Computed values

formula; symmetry; case; method; remark; result; experiment
YTaSiGe; Pmc21; 1 + 1 superlattice; MACE-MPA-0 (machine-learned potential); -; ΔHf -0.48 eV per atom; -
SnS2; -; 2D sheet, 2L, θ = 0°, S aligned over a deeper S atom; PBE+D3(BJ); -; E_vac − E_VBM 6.73 eV; -
NbS2; -; sheet, two layers, turned 180°, S over a hollow; DFT (LDA); -; workfunction 6.34 eV; -
LaYAl2O6; R32; superlattice with a 1 + 1 repeat; BLYP; -; volume 11.3 Å³ per atom; -
Bi2Se2Te; -; sheet, two layers, turned 180°, Se over Se; PBE+D3(BJ); -; E_vac − E_VBM 5.65 eV; -
In2AlAs2Sb; Imm2; -; PET-OMat-S (machine-learned potential); -; volume 29.7 Å³ per atom; -
Cs2AgAuO2; C2/m; superlattice with a 1 + 1 repeat; DFT-r2SCAN; -; "ρ 5.488 g/cm3; avg. NN distance rNN 2.354 Å; a 11.16 Å; lattice parameter b 5.793 Å; length of lattice vector c 5.680 Å; lattice angle β of the conventional cell 96.91 degrees"; -
AlGaP2; P-4m2; 3 + 3 superlattice; GFN1-xTB (tight binding); -; Debye temperature derived from elastic moduli 419.5 K; -
ordered InP0.5Sb0.25As0.25; P-4m2; superlattice with a 2 + 2 repeat; DFT-PBE; -; "ρ 5.035 g/cm3; avg. NN distance rNN 2.649 Å; a 4.373 Å; length of lattice vector c 24.75 Å; average distance d_avg from Sb to the 4 nearest atoms 2.811 Å; average distance d_avg from As to the 4 nearest atoms 2.675 Å"; -
Ga3SbPAs; Pm; superlattice with a 2 + 2 repeat; PBEsol+D3(BJ); -; volume 23.2 Å³ per atom; -
MoSTe; -; 2D sheet; DFT-HSE06; doubtful; E_vac − E_VBM 4.84 eV; -
PbBr2; -; sheet, two layers, parallel, Br over Br; rev-vdW-DF2; -; CBM depth below vacuum 4.46 eV; -
ordered ZrSnS2Se0.5Te1.5; Cm; superlattice with a 1 + 1 repeat; SevenNet-0 (machine-learned potential); -; "GH 9.18 GPa; E_VRH 24.47 GPa; max. Γ phonon freq. (computed cell) 284.8 cm^-1; Poisson's ratio (Hill) 0.332; longitudinal wave velocity of the polycrystalline aggregate 2.718 km/s; transverse sound velocity vt of the polycrystalline aggregate 1.363 km/s"; -
CoNiCu2; P2/m; superlattice with a 1 + 1 repeat; DFT-PBE; -; net magnetization 0.55 μ_B/atom; -
hexagonal close-packed Ir; -; -; DFT-PBEsol; -; "ρ 22.56 g/cm3; avg. NN distance rNN 2.708 Å; a 2.722 Å; length of lattice vector c 4.410 Å; average distance d_avg from Ir to the 12 nearest atoms 2.715 Å"; Ir (Fm-3m): density = 22.5 g/cm³ (given as specific gravity)
MoVSe4; P-6m2; -; LDA (VWN); -; largest atomic spin magnetic moment 0.447 Bohr magnetons; -
MoSeTe; -; 2D sheet, bilayer, 180° twist, Se on top of Mo; LDA (VWN); -; calculated band gap 0.72 eV; -
ordered Zn0.5Cd0.5Se0.5Te0.5; P3m1; superlattice with a 1 + 1 repeat; DFT-PBEsol; -; ΔHf -0.49 eV per atom; -
CuI; -; 2D sheet, bilayer, 180° twist, I above a hollow site; HSE03; -; CBM depth below vacuum 2.49 eV; -
full-Heusler VCo2Sn; -; -; DFT-PBEsol; doubtful; "near-Fermi-level density of states (DOS, window half-width ≈ 0.4 eV) 0.932 states/eV per atom; spin polarisation near the Fermi level 39.58 %"; -
D0a MoNi3; -; -; AM05; -; ΔHf -0.13 eV per atom; -
CdHgZnSe3; P3m1; -; DFT-PBEsol; -; calculated band gap 0.00 eV; -
SnSb2Te4; -; 2D sheet; DFT-r2SCAN; -; E_vac − E_VBM 4.99 eV; -
AlAg; Pmma; superlattice with a 1 + 1 repeat; EAM (force field); -; volume 16.9 Å³ per atom; AlAg (R-3m): volume = 17.18 Å³/atom (diffraction)